Computed values

r2SCAN+rVV10 predicts that Ba6O [R-3] has an atomic volume of 49 Å^3/atom. DFT-r2SCAN gives Ba7In4HfNb4O24 [R3m] an atomic volume of 14 Å^3/atom. DFT-r2SCAN gives NaV2O5 [Pmmn] an atomic volume of 12 Å^3/atom. In the lab, NaV2O5 (Pmmn) shows a volume of 12.25 Å³/atom (295 K, diffraction). DFT-r2SCAN predicts that orthorhombic GdLiSiO<sub>4</sub> [Pnma] has an atomic volume of 11 Å^3/atom. DFT-r2SCAN predicts that Nd3TaN4 [C2/c] has an atomic volume of 15 Å^3/atom. r2SCAN+U predicts that triclinic Fe<sub>15</sub>InC<sub>16</sub>O<sub>48</sub> [P-1] has an atomic volume of 10 Å^3/atom. r2SCAN+rVV10 predicts that ZnInF3 [Pm-3m] has an atomic volume of 14 Å^3/atom. r2SCANh predicts that monoclinic ordered Mg<sub>2.5</sub>Zn<sub>10.5</sub>GaSe<sub>14</sub> [Cm] has an atomic volume of 23 Å^3/atom. DFT-r2SCAN gives LaErO3 [P3m1] an atomic volume of 15 Å^3/atom. In experiments on LaErO3 (Pnma), the volume is 15.00 Å³/atom (diffraction). DFT-r2SCAN gives monoclinic MgCa<sub>2</sub>Li<sub>2</sub>SiN<sub>4</sub> [C2/m] an atomic volume of 11 Å^3/atom. DFT-r2SCAN gives orthorhombic Mg<sub>16</sub>O<sub>15</sub> [Pmmm] an atomic volume of 11 Å^3/atom. DFT-r2SCAN gives Li7Ag32InF40 [P-4] an atomic volume of 13 Å^3/atom. DFT-r2SCAN predicts that Ni3Ga2GeSi3 [Cmce] has an atomic volume of 13 Å^3/atom. DFT-r2SCAN gives hexagonal InRhSm [P-62m] an atomic volume of 22 Å^3/atom. Experimentally, InRhSm (P-62m) has a volume of 21.57 Å³/atom (diffraction). DFT-r2SCAN predicts that NaPb<sub>2</sub>HoO<sub>6</sub> [Pmc2<sub>1</sub>] has an atomic volume of 13 Å^3/atom. DFT-HSE06 predicts that BeB2O4 [Cc] has an atomic volume of 7 Å^3/atom. DFT-r2SCAN predicts that orthorhombic ordered BaGe<sub>0.5</sub>Si<sub>1.5</sub> [Pnma] has an atomic volume of 30 Å^3/atom. r2SCAN+rVV10 predicts that CuSn2S4 [P4332] has an atomic volume of 21 Å^3/atom. DFT-r2SCAN gives orthorhombic NbO<sub>5</sub>P [Pna2<sub>1</sub>] an atomic volume of 15 Å^3/atom. Experimentally, it has a volume of 14.13 Å³/atom (diffraction). DFT-PBEsol predicts that monoclinic Ti<sub>12</sub>O<sub>23</sub> [C2/m] has an atomic volume of 11 Å^3/atom. DFT-r2SCAN gives La4Sc4AsSe10Br [P1] an atomic volume of 26 Å^3/atom. r2SCAN+rVV10 gives rhombohedral Sb<sub>32</sub>O<sub>45</sub> [R3m] an atomic volume of 18 Å^3/atom. r2SCAN+rVV10 gives KAl3Ge [P4/nmm] an atomic volume of 21 Å^3/atom. DFT-PBEsol gives orthorhombic Ta<sub>3</sub>TiSi<sub>2</sub> [Cmmm] an atomic volume of 16 Å^3/atom. r2SCAN+U gives rhombohedral TlNi<sub>2</sub>GeO<sub>7</sub>As [R-3] an atomic volume of 13 Å^3/atom. DFT-HSE06 gives Ga23Si2As12P11 [P3m1] an atomic volume of 22 Å^3/atom. r2SCAN+rVV10 gives tetragonal Cu<sub>2</sub>BaTe<sub>2</sub> [I4/mmm] an atomic volume of 25 Å^3/atom. r2SCAN+rVV10 predicts that triclinic Sb<sub>3</sub>AsN<sub>26</sub> [P-1] has an atomic volume of 15 Å^3/atom. DFT-HSE06 predicts that trigonal Nb<sub>2</sub>MgO<sub>6</sub> [P-31m] has an atomic volume of 12 Å^3/atom. In the lab, Nb2MgO6 (Pbcn) shows a volume of 11.31 Å³/atom (diffraction). r2SCAN+D4 gives BiMoO4Cl [Pca21] an atomic volume of 16 Å^3/atom. DFT-r2SCAN gives rhombohedral Tm<sub>2</sub>Te<sub>2</sub>Se [R-3m] an atomic volume of 32 Å^3/atom. DFT-r2SCAN predicts that rhombohedral TiRbO<sub>2</sub> [R-3m] has an atomic volume of 14 Å^3/atom.